Calculated properties

| Compound | Symmetry | System | Theory | Remark | Result | experimental value |
|---|---|---|---|---|---|---|
| TaAs | I41md | - | DFT-PBEsol | - | bulk modulus 191 GPa | - |
| Sr3SSe2 | P-6m2 | on the lattice of Ca3SSe2 | DFT-PBE | - | mean distance to the closest neighbouring atom 2.934 angstrom; average of the 6 shortest interatomic distances from the Sr site 2.952 angstrom | - |
| GeC | Pm, no. 6 | uniaxial strain ε = +2% along [100] | DFT (r2SCAN) | - | lattice parameter a 5.195 angstrom; b 2.791 angstrom; unit-cell parameter c 10.53 angstrom; ρ_calc 5.526 g cm⁻³; mean distance to the closest neighbouring atom 1.801 angstrom; shortest C–neighbor distance in the first coordination shell 1.497 angstrom | - |
| Ba2FeNbO6 | P4/mmm, no. 123 | - | LDA (VWN) | not the ground state | magnetic moment 0.39 μB per atom | - |
| alpha-MnTe | P63/mmc | -3% biaxial strain in the (0001) plane, other dimensions held | DFT-PBEsol | doubtful | average DOS within approximately ±0.2 eV of the Fermi level 0.273 states/eV per atom | - |
| Li4SrSe2Br2 | P4/mmm | - | PET-OMAD-S (machine-learned potential) | - | formation enthalpy -1.48 eV atom⁻¹ | - |
| SnSi2O6 | C2, no. 5 | (001)-plane biaxial strain: -1.6% | revTPSS | - | CBM effective mass 0.57 m₀ | - |
| TiO2 | Fd-3m | - | DFT (r2SCAN) | - | calculated electronic band gap 3.80 eV | TiO2 (phase not stated): band gap 3.0 eV (298 K) |
| Pd3Ni3GeSi2 | P-6, no. 174 | - | DFT-PBE | - | average volume per atom 13.1 A^3/atom | - |
| AuAg3Sn4 | P2/m | - | PET-OMAD-S (machine-learned potential) | - | shear modulus (VRH average) 17.51 GPa; aggregate Young's modulus Y (VRH) 48.51 GPa; polycrystalline Poisson's ratio ν (Hill average) 0.385; aggregate compressional wave velocity VP 3.195 km s⁻¹; vt (polycrystal) 1.381 km s⁻¹; Debye temperature derived from elastic moduli 164.5 K | - |
| BaSr2MgSi2O8 | P-3m1, no. 164 | - | DFT (r2SCAN) | - | average volume per atom 13.1 A^3/atom | - |
| WMoN2 | P-6m2, no. 187 | - | DFT-PBE | - | lattice parameter a 2.873 angstrom; unit-cell parameter c 5.771 angstrom; ρ_calc 12.39 g cm⁻³; mean distance to the closest neighbouring atom 2.182 angstrom; shortest W–neighbor distance in the first coordination shell 2.165 angstrom; maximum distance from W to its first-shell neighbors 2.165 angstrom | - |
| Be2RuPt | P4/mmm, no. 123 | applied [100]–[001] shear of +2.4% | r²SCAN+rVV10 | - | average DOS within approximately ±0.2 eV of the Fermi level 0.572 states/eV per atom; average vF 5.161 10⁵ m/s | - |
| In5P3As2 | Cm | +2.4% uniaxial strain along [010], other dimensions held | DFT-PBEsol | - | strain energy per atom 5.051 meV atom⁻¹; uniaxial tensile stress (negative in compression) 2.478 GPa | - |
| HfPtCl6 | P312, no. 149 | at a pressure of 3 GPa | PBE+D3(BJ) | - | lattice parameter a 5.932 angstrom; unit-cell parameter c 5.538 angstrom; ρ_calc 5.767 g cm⁻³; mean distance to the closest neighbouring atom 2.454 angstrom; average of the 6 shortest interatomic distances from the Pt site 2.505 angstrom | - |
| Mo2S3Te | Imm2, no. 44 | - | PBE+D3(BJ) | - | lattice parameter a 3.233 angstrom; b 25.42 angstrom; unit-cell parameter c 5.566 angstrom; ρ_calc 6.037 g cm⁻³; mean distance to the closest neighbouring atom 2.451 angstrom; shortest Te–neighbor distance in the first coordination shell 2.689 angstrom | - |
| MgZn7O8 | R3m, no. 160 | (10-10)-plane biaxial strain: -0.5% | PET-OMAD-S (machine-learned potential) | - | average volume per atom 11.8 A^3/atom | - |
| TaSn2S4Se2 | P-3m1, no. 164 | - | PBE+D3(BJ) | - | average volume per atom 22.1 A^3/atom | - |
| fluorite-type SrCl2 | - | - | DFT (r2SCAN) | - | shear modulus (VRH average) 15.37 GPa; aggregate Young's modulus Y (VRH) 40.61 GPa; elastic stiffness c11 74.05 GPa; elastic stiffness c12 19.75 GPa; elastic stiffness c44 10.30 GPa | shear modulus 14.41 GPa (fluorite, single crystal, 298 K, isotropic Hill average from single-crystal elastic constants, Brillouin scattering), C11 70.2 GPa, C12 16.4 GPa, C44 9.45 GPa (fluorite, single crystal, 300 K, ultrasonic) |
| Nb4W2C3 | C2/m, no. 12 | - | DFT (r2SCAN) | - | average volume per atom 13.5 A^3/atom | - |
| SrAl2HfO6 | R32 | at 8 GPa | DFT (LDA) | doubtful | hole effective mass (harmonic mean over directions) 1.125 m₀ | - |
| NiPt | P4/mmm, no. 123 | at the lattice parameters of NiFe | RPBE | - | magnetic moment 0.40 μB per atom | unstrained Ni0.5Pt0.5 (alloy, Fm-3m): saturation moment per atom 0.22 μB (average moment per atom) |
| AgAl3 | P4/mmm, no. 123 | - | PET-OMAD-S (machine-learned potential) | - | average volume per atom 16.1 A^3/atom | - |
| Pt4GeSi3 | Pm, no. 6 | - | DFT (r2SCAN) | doubtful: it includes the strain energy of another functional's geometry | formation enthalpy -0.63 eV atom⁻¹ | - |